Calculated properties

DFT (LDA) gives a free-standing 2D crystal of monoclinic HfPtSSe3 (Pm, no. 6) (layer count 2) a cleavage energy E_cl of 0.35 J m-2. PET-OMat-S (machine-learned potential) predicts that monoclinic Mg2MnB6 (C2/m, no. 12) has a shear modulus (VRH average) of 154.8 GPa, a polycrystalline Young's modulus (Hill) of 377.4 GPa, a Poisson's ratio (Hill) of 0.219, a v_L (polycrystal) of 11.05 km s⁻¹, an isotropic aggregate V_S of 6.629 km s⁻¹ and a Debye temperature (elastic) of 1057 K. PBE+D3(BJ) predicts that CsPbBr3 (Pnma) has a computed minimum direct energy gap of 2.916 eV. DFT (LDA) gives a neutral Pt-on-Mg antisite (PtMg) (next to 4 Li, 1 Ni and 3 Pt) in rhombohedral Li2Mg4PtNi (R-3m, no. 166) (periodic cell with 32 atoms) a DOS within ~0.4 eV of E_F of 0.410 states/eV per atom. r²SCAN+D3(BJ) predicts that a Cd substitutional on Ga (CdGa) in β-GaS (P63/mmc, no. 194) ((0001)-oriented, in-plane biaxial strain of -2.25%, 1 of 16 sites doped) (remark: doubtful: the moment doesn't fit the electron count, so bands are partly filled on this k-mesh) has a net spin magnetic moment per cell of 0.587 μ_B and a maximum local spin moment of 0.065 μ_B. DFT-PBEsol gives tetragonal Zr2Si (I4/mcm, no. 140) a lattice parameter a of 6.557 angstrom and a c of 5.268 angstrom. In experiments on it, a = 6.612, c = 5.294 Å (CuAl2 type (C16), X-ray diffraction). DFT-PBE predicts that the neutral O interstitial (O(i)) in hexagonal TiMoN2 (P-6m2, no. 187) (periodic cell with 36 atoms) has a DOS within ~0.4 eV of E_F of 0.345 states/eV per atom. RPBE+D3 gives the neutral Li interstitial (Li(i)) in monoclinic SnGeSiN4 (Cc, no. 9) (periodic cell with 28 atoms) a computed largest spacing between adjacent energy levels near the Fermi level of 1.548 eV and a computed E_gap (HOMO-LUMO) of 0.000 eV. PET-OMAD-S (machine-learned potential) gives monoclinic W3Ta2MoB2P2 (Pm, no. 6) (remark: doubtful: it relaxed to a cell whose proportions differ from the given one's by over 8%) a shear modulus (VRH average) of 102.5 GPa, a polycrystalline Young's modulus (Hill) of 272.0 GPa, a maximum zone-centre phonon frequency ω_max of the modelled cell of 588.9 1/cm and an alloy formation enthalpy from the Amm2 parent compounds W3Mo3B2P2 and W3Ta3B2P2 of -1.733 meV atom⁻¹. DFT (LDA) predicts that a (11-20) slab of trigonal BaGa4Sn (P3m1, no. 156) (4.8 Å thick) has a vacuum work function of 3.59 eV. DFT (LDA) gives rhombohedral Ag4Al (R-3m, no. 166) a DOS within ~0.4 eV of E_F of 0.289 states/eV per atom. DFT-PBE gives B1 NaF a shear modulus (VRH average) of 29.37 GPa, a polycrystalline Young's modulus (Hill) of 72.55 GPa, a C11 of 90.90 GPa, a C12 of 22.96 GPa, a C44 of 26.65 GPa and a Poisson's ratio (Hill) of 0.235. Experiment gives it a shear modulus of 31 GPa (rocksalt), a Young's modulus of 76.99 GPa (NaCl structure, polycrystal, 298 K, Voigt-Reuss-Hill average of single-crystal constants, from single-crystal elastic constants), a C11 of 97 GPa, a C12 of 23.8 GPa (NaCl type, single crystal, 300 K), a C44 of 28.4 GPa (300 K, ultrasonic pulse-echo) and a Poisson's ratio of 0.24 (cubic, polycrystal, 293 K).